DFT results

compound	symmetry	case	theory	remark	result	experiment
Zn2STe	R3m, rhombohedral	(0001) plane strained biaxially by +0.8%	PET-OMAD-S (machine-learned potential)	-	strain-induced change in total energy 1.014 meV/atom; average in-plane stress (tensile positive) 0.913 GPa	-
ScI3O9	P63, hexagonal	-	r2SCAN	-	directionally averaged long-wavelength refractive index 1.905; linear birefringence (e-ray index minus o-ray index) -0.160	size of the birefringence = 0.219 (at 546 nm)
CuAu-ordered InGaSb2	-	-	LDA	doubtful: it includes the strain energy of another functional's geometry	ΔEf -0.09 eV per atom	-
Sb2SeTe2	-	two-dimensional structure, strained +3.6% along both in-plane axes	PBEsol	doubtful	ionization potential 5.16 eV	-
BaAg2TiSe4	I222	-3% biaxial strain in the (010) plane	PBE	-	strain-induced change in total energy 7.169 meV/atom; average in-plane stress (tensile positive) -1.360 GPa	-
ZnGeN2	P3m1, trigonal	fixed ZnSiN2 cell	PBE0	-	theoretical bandgap energy 1.66 eV	unstrained ZnGeN2 (orthorhombic, Pna21): band gap = 3.3 eV (direct)
GaBiO4	P3121, trigonal	(0001) plane strained biaxially by +1.5%	PBE	-	electron effective mass m* 0.41 m_e	-
KSn2AsF2	P-6m2, hexagonal	at 2 GPa	PBEsol	-	cell parameter a 3.785 angstrom; unit-cell edge length c 10.09 angstrom; mass per unit volume 5.166 g cm⁻³; mean NN distance 2.741 angstrom	-
In2GeSiO7	Cm, monoclinic	(001) in-plane biaxial strain of -3%, no out-of-plane cell relaxation	PBE+D3	-	electron effective mass m* 0.31 m_e	-
LaScAl2O6	I-42m, tetragonal	-	PBEsol	without LO-TO splitting	maximum zone-center phonon frequency (no LO-TO splitting) 766 1/cm	-
Nb2MoS5Se	-	two-dimensional structure	GFN1-xTB (tight binding)	-	N(E) within ~0.2 eV of EF 1.044 states/eV per atom	-
GaAl2N2As	P21, monoclinic	-	PBE	-	ΔEf -0.67 eV per atom	-
TlGaSeTe	P4mm, tetragonal	at 6 GPa	PBEsol	-	cell volume per atom 22.1 Å³/atom	-
Ti3Pt3Ge2Si	C222	-	PBE	-	mass per unit volume 9.442 g cm⁻³; mean NN distance 2.563 angstrom; cell parameter a 5.959 angstrom; b-axis length 17.87 angstrom; unit-cell edge length c 5.961 angstrom	-
Sc3SbSe3Te3	Pm	-	LDA	-	cell volume per atom 26.5 Å³/atom	-
ScAlO3	R3c	-	PBEsol	-	mh* (harmonic average over directions) 1.058 m_e; polycrystalline shear modulus in the Voigt-Reuss-Hill approximation 103.3 GPa; aggregate Young's modulus Y (VRH) 262.2 GPa; elastic tensor component C11 383.2 GPa; elastic tensor component C12 177.9 GPa	ScAlO3 (perovskite, Pnma): shear modulus = 140 GPa (isotropic aggregate)
Li2O	Fm-3m, cubic	-	r²SCAN+D3(BJ)	-	theoretical smallest direct gap 6.126 eV	-
SnPtSe4	-	two-dimensional structure, strained +2.4% along both in-plane axes	rev-vdW-DF2	-	theoretical bandgap energy 0.92 eV	-
Ta2Nb4CN2	C2, monoclinic	-	PBEsol	-	cell volume per atom 13.4 Å³/atom	-
Cu2SnS3	Cm, monoclinic	ordered Imm2 structure	PBEsol	doubtful: it includes the strain energy of another functional's geometry	relative energy vs. Cc ordering -0.397 meV/atom	-
CsMgF3	Pm-3m	+0.8% biaxial strain in the (001) plane	GW (G0W0@PBE)	-	theoretical smallest direct gap 10.42 eV	-
Mn2FeTe3	R-3c, rhombohedral	at 2 GPa	PBEsol	-	volume change -5.803 %	-
CSi3	R3m, rhombohedral	(0001) plane strained biaxially by +1.2%	MACE-MPA-0 (machine-learned potential)	-	strain-induced change in total energy 1.433 meV/atom; average in-plane stress (tensile positive) 1.317 GPa	-
Ga5AlN6	R3	-	HSE06@PBE	-	theoretical smallest direct gap 3.563 eV	-